{"compound": "Ni3GaTe2", "system": "2D slab, two layers, turned 180°, Te over Ni", "method": "HSE06+D3(BJ)", "mean density of states in a window of roughly ±0.2 eV centred on E_F [states/eV per atom]": 0.403}
{"compound": "ZnCdAs4", "space_group": "F222", "system": "1 + 1 superlattice", "method": "OFR2", "computed electronic band gap [eV]": 0.6}
{"compound": "C15 TiCo2", "space_group": "Fd-3m", "method": "SevenNet-0 (machine-learned potential)", "mean atomic volume [A^3/atom]": 12, "experimental value": "volume = 12.55 Å³/atom (diffraction)"}
{"compound": "Ta2Pd5Ir5", "space_group": "P2/m, monoclinic", "system": "1 + 1 superlattice", "method": "PET-OMAD-S (machine-learned potential)", "modulus of rigidity (Hill average) [GPa]": 130.9, "aggregate Young's modulus Y (VRH) [GPa]": 337.0, "VRH Poisson's ratio": 0.287, "v_L (polycrystal) [km s⁻¹]": 5.001, "speed of sound (shear waves, polycrystal) [km s⁻¹]": 2.733, "elastic-constant Debye temperature T_D [K]": 370.9}
{"compound": "IrSeF", "space_group": "P3m1, trigonal", "method": "r2SCAN", "remark": "doubtful: it includes the strain energy of another functional's geometry", "E_f [eV per atom]": -0.9}
{"compound": "Mg2ZrTiO6", "space_group": "R3, rhombohedral", "system": "2 + 2 superlattice", "method": "r2SCAN", "remark": "doubtful", "direction-averaged hole mass m_h (harmonic mean) [m₀]": 2.159}
{"compound": "TmAl3", "space_group": "Pm-3m, cubic", "method": "HSE06", "mean density of states in a window of roughly ±0.4 eV centred on E_F [states/eV per atom]": 0.565, "spin polarization near E_F [%]": -55.23, "maximum local spin moment [Bohr magnetons]": 1.130}
{"compound": "ScAgCdP2", "space_group": "P3m1", "method": "BEEF-vdW", "remark": "doubtful", "conduction-band effective mass [m₀]": 0.19}